- manganese silicide Mn3Si (space group Fm-3m), (110) slab, 7.9-Å-thick slab: PBEsol (remark: doubtful) density of states within about 0.2 eV of the Fermi level 1.128 states/eV per atom, largest spin moment on one atom 1.867 μB
- Zn-In compound ZnIn2 (space group I4/mcm), (101) slab, 6.5-Å-thick slab: PBE density of states within about 0.2 eV of the Fermi level 0.537 states/eV per atom
- Au-Al compound AuAl, (100)-oriented film, thickness ~13 Å, Pb replacing the outermost Al atoms: PBE (remark: doubtful) density of states within about 0.2 eV of the Fermi level 0.358 states/eV per atom
- CuBiOTe (space group P4/nmm), (100) slab, 4.0-Å-thick slab: PBE density of states within about 0.2 eV of the Fermi level 0.133 states/eV per atom
- cobalt boride CoB (space group Pnma), (001) slab, 5.8-Å-thick slab: PBEsol density of states within about 0.2 eV of the Fermi level 0.853 states/eV per atom
- rock-salt HfC, (001) slab, 18.6-Å-thick slab: RPBE density of states within about 0.2 eV of the Fermi level 0.125 states/eV per atom
- BaMn2As2 (space group I4/mmm): PBE (remark: not the ground state) density of states within about 0.2 eV of the Fermi level 0.719 states/eV per atom, spin polarisation near the Fermi level -17.98 %, largest spin moment on one atom 2.048 μB [observed: ordered moment 3.88 μB (tetragonal ThCr2Si2-type, for Mn, 10 K, neutron powder diffraction)]
- Na-Cd compound NaCd (space group Pmmn): PBE+D2 density of states within about 0.2 eV of the Fermi level 0.388 states/eV per atom
- PtPdGeSi (space group Pmc21), (010) slab, 12.2-Å-thick slab: PBEsol (remark: doubtful) density of states within about 0.2 eV of the Fermi level 0.387 states/eV per atom
- TaNbN2 (space group Pmm2), (010) surface, 13.2 Å film: r2SCAN density of states within about 0.2 eV of the Fermi level 0.333 states/eV per atom
- CaBe2Ge2-type ThNi2P2, (100) slab, 6.1-Å-thick slab: PBEsol density of states within about 0.2 eV of the Fermi level 0.621 states/eV per atom
- hafnium vanadium selenide HfVSe4 (space group P2/m): PBEsol density of states within about 0.2 eV of the Fermi level 0.451 states/eV per atom, spin polarisation near the Fermi level 69.80 %, largest spin moment on one atom 1.491 μB
- Au-Cu compound Au2Cu5 (space group C2/m), (100) slab, 13.1-Å-thick slab: PBEsol density of states within about 0.2 eV of the Fermi level 0.297 states/eV per atom
- Ti-Co-Hg compound TiCo2Hg (space group Fm-3m): RPBE (remark: doubtful) density of states within about 0.2 eV of the Fermi level 0.396 states/eV per atom
- tantalum tin selenide TaSnSe4 (space group P2/m), two-dimensional (2D) nanosheet, 1 ML: LDA density of states within about 0.2 eV of the Fermi level 0.439 states/eV per atom
- Fe-Ni compound Fe5Ni (space group Cmmm), (100) slab, 8.1-Å-thick slab: PBE density of states within about 0.2 eV of the Fermi level 0.877 states/eV per atom, spin polarisation near the Fermi level -67.70 %, largest spin moment on one atom 2.836 μB